Simulation summary

| compound | symmetry | system | functional | volume [Å³/atom] | experiment |
|---|---|---|---|---|---|
| GeSi₅C₆ | P31m | - | PET-OMat-S (machine-learned potential) | 10.8 | - |
| Hf₃ZrO₈ | P4̄m2 | (001) biaxial strain, ε = +1.2% | LDA | 10.8 | - |
| TaReMo₂P₄ | Pmm2 | (001) biaxial strain, ε = +2% | PET-MAD-S 1.6 (machine-learned potential) | 15.0 | - |
| LaY₂LuO₆ | P3m1 | ε_[0001] = +1.5%, uniaxial | SevenNet-0+D3(BJ) (machine-learned potential) | 14.0 | - |
| CdHgCl₂Br₂ | Pm | - | PBE+D3(BJ) | 27.7 | - |
| Ti4O7Te | Pmm2 | - | PBEsol | 13.7 | - |
| CuHfN₂ | P3m1 | ε_[0001] = -3%, uniaxial | PBE | 11.7 | - |
| Fe₆PdPt | P4/mmm | - | PBEsol | 12.4 | - |
| CaNi₂As₂ | I4/mmm | - | PBEsol | 16.1 | - |
| BeHg3Zn2Se6 | Cm | - | r2SCAN | 25.1 | - |
| common salt | - | - | PBE | 23.3 | volume = 22.19 Å³/atom (diffraction) |
| SnHf₃O₈ | P3m1 | - | SevenNet-l3i5 (machine-learned potential) | 30.3 | - |
| SrLa2ZrO6 | P21/c | - | SevenNet-0+D3(BJ) (machine-learned potential) | 15.7 | - |
| aluminium arsenide | - | external pressure of 2 GPa | MACE-MPA-0 (machine-learned potential) | 22.9 | AlAs (F-43m) at ambient pressure: volume = 22.67 Å³/atom (diffraction) |
| TiAl | P4/nmm | -0.5% uniaxial strain along [100] | PBEsol | 16.1 | - |
| hexagonal barium vanadium trisulfide | - | - | PBE | 22.4 | volume = 21.97 Å³/atom (diffraction) |